compound; symmetry; case; observed; theory; remark; cell volume per atom [Å³/atom]
φ-In2Ag; I4/mcm; -2% (001) biaxial strain; unstrained In2Ag (I4/mcm): volume = 22.17 Å³/atom (diffraction); PBEsol; -; 21
tetragonal ordered Mg0.2Cd0.8O; I-4; uniaxial [001] strain of -2.25%; -; MACE-MPA-0 (machine-learned potential); -; 16
tetragonal intermetallic HfZr2Al; I4/mmm; -; -; PBEsol; -; 20
hexagonal intermetallic Ru5Al3; P-6m2; -; -; r2SCAN; -; 14
rhombohedral intermetallic Ta2WAl3; R-3m; -; -; r2SCAN; -; 16
tetragonal intermetallic TaMo2Pt; P42/mmc; -; -; PBEsol; -; 16
tetragonal GaNbO4 (gallium niobium oxide); I-4; -; GaNbO4 (C2): volume = 12.59 Å³/atom (diffraction); optPBE-vdW; -; 23
Ga2Se2S; Cm; -3% biaxial strain in the (100) plane; -; HSE06+D3(BJ); -; 20
orthorhombic GaAgSeTe; I212121; -; -; r2SCAN; -; 28
Ga2Se2Te; C2/m; -; Ga2Se2Te (I41md): volume = 28.26 Å³/atom (diffraction); PET-OMAD-S (machine-learned potential); -; 24
cubic Mn3ZnO4 (manganese zinc oxide); P-43m; -; -; PBEsol; not the ground state; 13
YFeC; P4/nmm; -; -; PET-OMat-S (machine-learned potential); -; 15
trigonal Ga4B2As3Sb3; P3m1; +1.5% (0001) biaxial strain; -; PBEsol+D3(BJ); -; 22
trigonal Ta5TiC3 (tantalum titanium carbide); P3m1; -; -; PBEsol; -; 13
hexagonal intermetallic HfAuZn4; P6/mmm; -; -; PBEsol; -; 15
monoclinic Ba2CN2BrI; Cm; -; -; LAK; -; 30
K6B2AsP3; P1; -; -; PBEsol; -; 29
monoclinic LaGa2Cu3O6 (lanthanum gallium copper oxide); C2/m; -; -; MACE-MPA-0+D3(BJ) (machine-learned potential); -; 13
HfV2O4; I41/amd; -; -; HISS; -; 10
orthorhombic Pb3C2Ge; Imm2; -; -; r2SCAN; -; 23
cubic BaSrAuP (barium strontium gold phosphide); F-43m; -; -; MACE-MPA-0 (machine-learned potential); -; 29
AuSbO4; I-4; -; -; HSE06; -; 16
monoclinic Sc2GaAlN4 (scandium gallium aluminum nitride); C2/m; under 4 GPa pressure; -; PET-OMat-S+D3(BJ) (machine-learned potential); -; 10
tetragonal intermetallic Hf2Au3Ag; P4mm; -; -; r2SCAN; -; 18